Calculated properties

Calculations on Sr2TeI2 (P-3m1) (under biaxial strain of -1% in the (0001) plane) with LDA (remark: without LO-TO splitting) yield a top optical phonon of 159 cm⁻¹. With LDA, we obtain for 3R-CuGaO2 (+0.8% uniaxial deformation along [0001]) (remark: without LO-TO splitting) a top optical phonon of 720 cm⁻¹. In experiments on unstrained CuGaO2 (rhombohedral delafossite, R-3m), the highest zone-centre phonon is 729 cm⁻¹ (Raman spectroscopy). Calculations on Pt2AgAu (P2/m) (under biaxial strain of +2% in the (001) plane) with HISS (remark: without LO-TO splitting) yield a top optical phonon of 188 cm⁻¹. Calculations on tetragonal LaNbO4 (under biaxial strain of +0.8% in the (001) plane) with PBEsol (remark: without LO-TO splitting) yield a top optical phonon of 787 cm⁻¹. As measured, LaNbO4 (C2/c) has a highest zone-centre phonon of 803 cm⁻¹ (at room temperature, by Raman spectroscopy, on a polycrystal). With r²SCAN, we obtain for Mg2SnGeO6 (R3) (remark: without LO-TO splitting) a top optical phonon of 672 cm⁻¹. With r²SCAN, we obtain for W3Zn2CdMg6 (Fmmm) (remark: without LO-TO splitting) a top optical phonon of 347 cm⁻¹. Calculations on La2Fe2Al2C (C2/m) with HSE06 (remark: without LO-TO splitting) yield a top optical phonon of 800 cm⁻¹. With r²SCAN, we obtain for SnTa2O6 (C2/c) (remark: without LO-TO splitting) a top optical phonon of 918 cm⁻¹. With rVV10, we obtain for rocksalt PbSe (remark: without LO-TO splitting) a top optical phonon of 41 cm⁻¹. In experiments on it, the zone-centre TO phonon is 44 cm⁻¹ (NaCl type, 77 K). With r²SCAN+D3(BJ), we obtain for kawazulite (Bi2Te2Se) ([11-20]–[1-100] shear strain: +1.8%) (remark: without LO-TO splitting) a top optical phonon of 155 cm⁻¹. In experiments on Bi2Te2Se (R-3m), the highest zone-centre phonon is 155 cm⁻¹ (at 10 K, by Raman scattering, on a single crystal). Calculations on YCuTe2 (P-3m1) with PET-MAD-S 1.6 (machine-learned potential) (remark: without LO-TO splitting) yield a top optical phonon of 181 cm⁻¹. Calculations on half-Heusler MgPtSb (under biaxial strain of -0.5% in the (110) plane) with PET-OMat-S (machine-learned potential) (remark: without LO-TO splitting) yield a top optical phonon of 230 cm⁻¹. With r²SCAN, we obtain for PdAu2Sn4 (R-3m) (remark: without LO-TO splitting) a top optical phonon of 171 cm⁻¹. Calculations on HfNH (F-43m) with HSE06 (remark: without LO-TO splitting) yield a top optical phonon of 1214 cm⁻¹. Calculations on GaB2P2Sb (P3m1) with PBEsol (remark: without LO-TO splitting) yield a top optical phonon of 720 cm⁻¹. Calculations on CaY2F8 (C2/m) with r²SCAN (remark: without LO-TO splitting) yield a top optical phonon of 531 cm⁻¹. Calculations on RuSn2 (I4/mcm) (under biaxial strain of -1% in the (110) plane) with PBEsol (remark: without LO-TO splitting) yield a top optical phonon of 244 cm⁻¹. With r²SCAN, we obtain for K2AgOBr (P4/mmm) (remark: without LO-TO splitting) a top optical phonon of 606 cm⁻¹. Calculations on Be5Hf (P6/mmm) with PBEsol (remark: without LO-TO splitting) yield a top optical phonon of 724 cm⁻¹. Calculations on Nb5Hf (C2/m) (keeping the Nb5V lattice) with PET-OMAD-S (machine-learned potential) (remark: without LO-TO splitting) yield a top optical phonon of 202 cm⁻¹. Calculations on PdSiS4 (C2/m) with r²SCAN+D3(BJ) (remark: without LO-TO splitting) yield a top optical phonon of 456 cm⁻¹. Calculations on Sc2InYN4 (P4mm) with PET-OMAD-S+D3(BJ) (machine-learned potential) (remark: without LO-TO splitting) yield a top optical phonon of 622 cm⁻¹. Calculations on MgScRhSn (F-43m) with HISS (remark: without LO-TO splitting) yield a top optical phonon of 256 cm⁻¹. Calculations on AlIn3P2AsSb (P1) with r²SCAN (remark: without LO-TO splitting) yield a top optical phonon of 404 cm⁻¹. With rVV10, we obtain for Ca3Sb2S4Te2 (R-3m) (under biaxial strain of -0.75% in the (0001) plane) (remark: without LO-TO splitting) a top optical phonon of 305 cm⁻¹. Calculations on Mn2Fe2PdPt (P2/m) (keeping the Mn2Fe2PdNi lattice) with MACE-MPA-0 (machine-learned potential) (remark: without LO-TO splitting) yield a top optical phonon of 295 cm⁻¹. With rVV10, we obtain for BiSbTe5 (Cm) (-3% uniaxial strain along [010], other dimensions held) (remark: without LO-TO splitting) a top optical phonon of 162 cm⁻¹. Calculations on LaHfNi (P4/nmm) with PET-OMat-S (machine-learned potential) (remark: without LO-TO splitting) yield a top optical phonon of 188 cm⁻¹. Calculations on Pb3P4 (P-43m) with PBEsol (remark: without LO-TO splitting) yield a top optical phonon of 261 cm⁻¹. Calculations on Ti (P6/mmm) (-1.2% uniaxial strain along [1-100]) with PET-MAD-S 1.6 (machine-learned potential) (remark: without LO-TO splitting) yield a top optical phonon of 217 cm⁻¹. With LDA, we obtain for 1T-TaS2 (under biaxial strain of +2.4% in the (0001) plane) (remark: without LO-TO splitting) a top optical phonon of 367 cm⁻¹. In the lab, unstrained TaS2 (2H, P63/mmc) shows a highest zone-centre phonon of 404 cm⁻¹ (single crystal, 300 K, Raman spectroscopy). Calculations on Mn2N (P63/mmc) (+2.4% biaxial strain in the (0001) plane) with PBEsol (remark: without LO-TO splitting) yield a top optical phonon of 561 cm⁻¹.